Calculated properties

- Ga4As3Bi in Pmm2, at 4 GPa: GGA-PBEsol cell volume per atom 23 Å3/atom
- MgPbSe2 in R3m: PET-MAD-S 1.6 (machine-learned potential) cell volume per atom 32 Å3/atom
- Cs2Pb2Br3I3 in Pmmm: GGA-PBE cell volume per atom 48 Å3/atom
- Y4AgHg2Cd in R-3m: GGA-PBEsol cell volume per atom 24 Å3/atom
- SnSiO4 in P63mc: SevenNet-l3i5 (machine-learned potential) cell volume per atom 23 Å3/atom
- Mn3PtTe4 in C2/m, magnetic moments reversed on every other (010) plane: GGA-PBEsol cell volume per atom 21 Å3/atom
- LuMn4As2 in P42/mnm: GGA-PBE cell volume per atom 14 Å3/atom
- Na2HgO2 in I4/mmm: PET-OMat-S (machine-learned potential) cell volume per atom 16 Å3/atom [expt.: volume = 15.58 Å³/atom (diffraction)]
- Mg4Zn3O7 in R3m: CHGNet 0.3.0 (machine-learned potential) cell volume per atom 10 Å3/atom
- InMn3Al2O9 in Cmc21: PBE+U cell volume per atom 11 Å3/atom
- Tl2SiBrI5 in I4mm: GGA-PBEsol cell volume per atom 34 Å3/atom
- InAlN2 in P3m1, (0001) biaxial strain, ε = +1%: GGA-PBEsol cell volume per atom 13 Å3/atom
- Nb5Si3 (pentaniobium trisilicide) in I4/mcm, (001) biaxial strain, ε = +2%: GGA-PBEsol cell volume per atom 16 Å3/atom [expt.: unstrained Nb5Si3 (I4/mcm): volume = 15.91 Å³/atom (diffraction)]
- Os4Li3Si3 in C2/m: PET-MAD-S 1.6 (machine-learned potential) cell volume per atom 12 Å3/atom
- cubic HfO2 in Fm-3m: GGA-PBE cell volume per atom 11 Å3/atom [expt.: volume = 11.15 Å³/atom (diffraction)]
- Sc3BSn in Pm-3m, under uniaxial strain of +2% in the [111] direction: PET-OMat-S (machine-learned potential) cell volume per atom 20 Å3/atom [expt.: unstrained Sc3BSn (Pm-3m): volume = 19.10 Å³/atom (diffraction)]
- Al5GaN6 in P3m1: MACE-MPA-0+D3(BJ) (machine-learned potential) cell volume per atom 11 Å3/atom
- PbCuPF in P4/mmm: WC cell volume per atom 18 Å3/atom
- ZrTiIr4 in F-43m: PET-OMAD-S (machine-learned potential) cell volume per atom 16 Å3/atom
- ScAlN2 in P4/mmm: GGA-PBE cell volume per atom 10 Å3/atom
- ScSbSTe2 in Pm: MACE-MPA-0 (machine-learned potential) cell volume per atom 31 Å3/atom
- Sr3Mn2P4 in C2/c: GGA-PBE cell volume per atom 24 Å3/atom
- Ta5NbSb2 in P-4m2, +1% biaxial strain in the (001) plane: GGA-PBE cell volume per atom 19 Å3/atom
- NiAg in P-6m2: EAM (force field) cell volume per atom 15 Å3/atom